DFT results

NaFe4Sb12 [Im-3], Mn substituting for Fe, 1 in 8
functional: PBEsol
lattice parameter a: 9.094 Å
mean dopant–neighbour distance over the 6 closest atoms: 2.598 Å
ΔV_atom/V_atom: 0.688 %

germanium monosulfide, Sb_S center in a sheet, 6.25% Sb
functional: PBE
work function φ: 4.46 eV

Ga2AsBi [R3m], (11-20) surface, 8.4 Å film
functional: LDA
γ_surf: 0.50 J/m2

Td-WSe2 [Pmn21]
functional: optB86b-vdW
remark: doubtful: it includes the strain energy of another functional's geometry
formation energy per atom: -0.45 eV atom⁻¹
measured: WSe2 (P63/mmc): formation enthalpy -185.3 kJ/mol (298 K)

TiGeCSi [P3m1], neutral Ge_i center, 36-atom cell, from the pure elements
functional: PET-MAD-S 1.6 (machine-learned potential)
defect formation energy: 1.48 eV

Sc2InAlO6 [R3]
functional: MACE-MPA-0+D3(BJ) (machine-learned potential)
volume: 11.2 A^3/atom

dicobalt phosphide [I4/mmm], neutral V_P center, under +1.5% of biaxial strain in the (001) plane, 24-atom cell
functional: LDA
total magnetic moment per cell: 2.67 Bohr magnetons
largest single-site spin moment (m_max): 0.299 Bohr magnetons

trigonal Te [P3121]
functional: MACE-MPA-0 (machine-learned potential)
remark: doubtful: it relaxed to a cell whose proportions differ from the given one's by over 8%
volume: 32.6 A^3/atom
measured: volume 33.77 Å³/atom (diffraction)

silver iodide [F-43m]
functional: PBEsol
remark: doubtful
static k value: 7.2
measured: static permittivity 7 (zinc blende)

aluminum tantalate(001) slab [C2/m], 18.6 Å film
functional: WC
remark: doubtful: it includes the strain energy of another functional's geometry
γ_surf: 0.92 J/m2

Co [Fd-3m], (001) surface, 4.3 Å film
functional: PBE
density of states N(E) averaged over approximately EF ± 0.2 eV: 1.385 states/eV per atom
degree of spin polarisation around EF: -80.43 %
largest single-site spin moment (m_max): 1.895 Bohr magnetons

HfZrSi2O8 [I-4m2], neutral Hf_Si center (site 2 of 2), 36-atom cell
functional: LDA
theoretical widest gap in the density of states around EF: 4.559 eV
theoretical energy gap between occupied and unoccupied states: 4.559 eV

alpha-SnSe [Pnma], sheet, 2 layers
functional: rev-vdW-DF2
EA: 3.72 eV
measured: SnSe (orthorhombic (GeS-type, Pnma)): electron affinity 4.03 eV ((100) face, photoemission plus optical absorption)

InZrCN [P4/mmm]
functional: PET-MAD-S 1.6 (machine-learned potential)
volume: 12.8 A^3/atom

Zr2TiSe6 [C2/m]
functional: LDA
remark: doubtful: it includes the strain energy of another functional's geometry
formation energy per atom: -1.26 eV atom⁻¹

Ga2TeSe [P3m1]
functional: PET-OMat-S+D3(BJ) (machine-learned potential)
bulk modulus: 28 GPa